Simulation summary

Within SevenNet-0 (machine-learned potential), a neutral interstitial Li atom (Li$_\text{i}$) in cesium hexachloroplatinate(IV) [Fm-3m] (36-atom cell, μ$_i$ = μ$_i$(pure element)) is found to have a formation energy of -2.42 eV.
Within HSE06+D3(BJ), a Zr-on-Hf substitution (ZrHf) in CdI2-type hafnium(IV) sulfide (1 out of 9) is found to have a calculated largest E$_g$ near the Fermi energy of 1.605 eV and a calculated energy gap between occupied and unoccupied states of 1.605 eV. When undoped HfS2 (P-3m1) is measured, the band gap is 2.02 eV (300 K, transmittance and thermoreflectance).
Within PBEsol, an In-on-Al substitution (InAl) in triiron aluminide [Fm-3m] (1 out of 8) (remark: doubtful: the average over energy may be far from the value at the Fermi level itself, and can even change the other way) is found to have a density of electronic states g(E) within roughly 0.4 eV on either side of the Fermi level of 1.004 states/eV per atom and a DOS spin polarization near E$_F$ of -26.34 %.
Neutral Nb on the Hf site (NbHf) in HfZrNbN$_3$ [I4mm] (30-atom cell, μ$_i$ = μ$_i$(pure element)) was studied in PET-OMAD-S (machine-learned potential), where its formation energy equals 1.58 eV.
The neutral Al vacancy (VAl) in zinc-blende aluminium arsenide [F-43m] (in the arsenic-rich limit, using a cell of 54 atoms) was studied in PBE+D3 (remark: doubtful: it includes the strain energy of another functional's geometry), where its formation energy equals 3.02 eV.
Within LDA, a neutral Sn vacancy (12-fold site) in La3Co4Sn13 [Pm-3n] (40-atom cell, from the pure elements) (remark: doubtful: it includes the strain energy of another functional's geometry) is found to have a formation energy of 0.27 eV.
The (0001) surface of beta-Ge3N4 [P63/m] (7.7 Å film) was studied in PBE (remark: doubtful: it includes the strain energy of another functional's geometry), where its E$_{surf}$ equals 1.98 J/m2.
The (11-20) surface of InGaNSb [R3m] (3.9 Å film) was studied in PBEsol, where its E$_{surf}$ equals 0.32 J/m2.
zinc-blende cobalt mononitride(110) surface (6.0-Å-thick slab) was studied in PBE, where its mean nearest-neighbour distance equals 1.786 angstrom, its slab thickness between the outermost nuclei equals 4.629 angstrom and its minimum distance between any two atoms equals 1.761 angstrom.
Within PBEsol, B2 CoFe is found to have an average volume per atom of 11.1 Å³/atom. When it is measured, the volume is 11.66 Å³/atom (diffraction).
Within LDA, Si$_2$CGe [Pmn2$_1$] is found to have a density of electronic states g(E) within roughly 0.2 eV on either side of the Fermi level of 0.127 states/eV per atom.
Neutral Se on the S site (SeS) in WSSe [P-3m1] (24-atom cell, μ$_i$ = μ$_i$(pure element)) was studied in PBEsol (remark: doubtful: it includes the strain energy of another functional's geometry), where its formation energy equals 0.46 eV.